DFT results

r2SCAN predicts that S1 Zn1 in P63mc, hexagonal (+1.6% biaxial strain in the (0001) plane) has a volume of 20.0 Å³ per atom. Measurements on unstrained S1 Zn1 (16-layer polytype, P63mc) find a volume of 19.78 Å³/atom (diffraction).
PBE predicts that 21R-SiC in R3m (-0.8% biaxial strain in the (0001) plane) has a mean electron effective mass of 0.51 electron masses. Experiment gives unstrained SiC (α, P63mc) an electron mass of 0.6 m_e (averaged effective mass).
PW91 predicts that Al3PAs2 in P3m1 has a mean electron effective mass of 0.33 electron masses.
vdW-DF-cx predicts that Cu6AlGe in Pmm2 has a calculated band gap of 0.00 eV.
PET-OMat-S (machine-learned potential) predicts that Cd1 Hg1 Se2 in P-4m2, tetragonal has an elastic constant C44 of 20.93 GPa, a Poisson's ratio (Hill average) of 0.350, a longitudinal speed of sound in a polycrystal of 3.081 km/s, a transverse speed of sound in a polycrystal of 1.480 km/s and an elastic Debye temperature of 158.7 K.
PBE predicts that La2 O6 Sc1 Y1 in P3m1, trigonal has a formation energy of -3.44 eV per atom.
SevenNet-l3i5 (machine-learned potential) predicts that Ir1 Ru2 Si4 Ti1 in Pm, monoclinic has a volume of 13.6 Å³ per atom.
PBEsol predicts that Cd1 Co1 F4 in Cmmm, orthorhombic (+3% shear strain between [001] and [100]) has a net magnetic moment of 0.50 μB per atom.